1. Mn2Ta2O7 [Fd-3m]: PBE (remark: not the ground state; doubtful: it includes the strain energy of another functional's geometry) ΔEf -2.40 eV/atom
2. orthorhombic HfSi2O6 [C222], biaxial ε∥ = -1.6%, (100) plane: PBE0 calculated band gap 7.34 eV
3. KClF4 [I4/mcm]: PBEsol elastic tensor component C33 37.36 GPa, elastic tensor component C44 9.67 GPa, VRH Poisson's ratio 0.325, polycrystalline longitudinal sound velocity 3.618 km s⁻¹, transverse wave speed cT in a polycrystalline solid 1.843 km s⁻¹, Debye temperature derived from elastic moduli 240.0 K
4. 2H-TaS2 [P6_3/mmc]: PBE+D3(BJ) volume 18.9 Å³/atom [measured: volume = 19.18 Å³/atom (diffraction)]
5. hexagonal Cr3C2N [P-62m], biaxial ε∥ = +1.6%, (0001) plane: AM05 (remark: doubtful) volume 8.1 Å³/atom
6. rhombohedral ordered Mg0.5Hg0.5 [R-3m]: SevenNet-l3i5 (machine-learned potential) (remark: doubtful: it relaxed to a cell whose proportions differ from the given one's by over 8%) ΔEf -0.17 eV/atom [measured: MgHg (Pm-3m): formation enthalpy = -56.3 kJ/mol (298 K, Knudsen effusion mass spectrometry)]
7. alpha-CsSO2F: PBE0@PBE calculated smallest valence-to-conduction band gap at the same k-point 7.101 eV
8. cubic Na2PtCl6 [Fm-3m]: GW (G0W0 from PBE) calculated smallest valence-to-conduction band gap at the same k-point 3.755 eV
9. orthorhombic TiVO4 [Cmmm]: r2SCAN (remark: doubtful: it includes the strain energy of another functional's geometry) ΔEf -2.95 eV/atom
10. monoclinic LaAu3GeAl [P2/m]: PBE average distance from the Ge site to its 8 nearest neighbors 2.843 angstrom
11. orthorhombic SrYCo4C4 [F222]: MACE-MPA-0 (machine-learned potential) G_VRH 60.73 GPa, VRH Young's modulus 164.0 GPa
12. Mg7S6Se [Imm2]: PBEsol volume 23.0 Å³/atom